Simulation summary

trigonal MgBeO2 (#156), +1.5% axial strain along [1-100] at fixed cross-section
functional: GW (G0W0@PBE)
calculated lowest direct bandgap: 6.877 eV

marcasite FeS2 (Pnnm)
functional: GW (G0W0@PBE)
calculated lowest direct bandgap: 1.100 eV

In2SeS, sheet, +4.8% uniaxial strain along a shortest lattice vector, other dimensions held
functional: HSE06@PBE
calculated lowest direct bandgap: 1.895 eV

tetragonal TiWO5 (#107), at a pressure of 12 GPa
functional: rVV10
calculated lowest direct bandgap: 1.016 eV

InGaS3 (Cm), on the lattice of InGaSe3
functional: HSE06@PBE
calculated lowest direct bandgap: 0.969 eV
observed: unstrained InGaS3 (P61): band gap = 2.73 eV (imaging spectroscopic ellipsometry)

cubic perovskite SrTiO3
functional: DFT-PBE
calculated lowest direct bandgap: 2.203 eV
observed: smallest direct gap = 3.75 eV (perovskite, ellipsometry)

trigonal HgMg2STe2 (#156)
functional: DFT-HSE06
calculated lowest direct bandgap: 0.983 eV

TaMo2ReS8 (Pmm2), -1% biaxial strain in the (010) plane
functional: HSE06@PBE
calculated lowest direct bandgap: 1.850 eV

orthorhombic KScTi2O6 (#38)
functional: DFT-r2SCAN
calculated lowest direct bandgap: 3.486 eV

Pb4S2SeTe (P3m1)
functional: DFT-HSE06
calculated lowest direct bandgap: 1.607 eV

trigonal InGaPAs (#156), (11-20) plane strained biaxially by -0.5%
functional: DFT-PBE
calculated lowest direct bandgap: 0.393 eV

ScAlN2 (R3m), +1.5% biaxial strain in the (10-10) plane
functional: GW (G0W0@PBE)
calculated lowest direct bandgap: 4.327 eV

HfZrSi2O8 (I-4m2)
functional: DFT (LDA)
calculated lowest direct bandgap: 4.956 eV

orthorhombic Bi4O4TeSe (#65), uniaxial strain ε = +2% along [010]
functional: DFT-r2SCAN
calculated lowest direct bandgap: 1.141 eV

monoclinic Y6GaAlN8 (#12)
functional: B3LYP+D3(BJ)
calculated lowest direct bandgap: 2.277 eV

tetragonal HfGeSi2O8 (#119), (001) plane strained biaxially by +1.6%
functional: DFT-r2SCAN
calculated lowest direct bandgap: 1.718 eV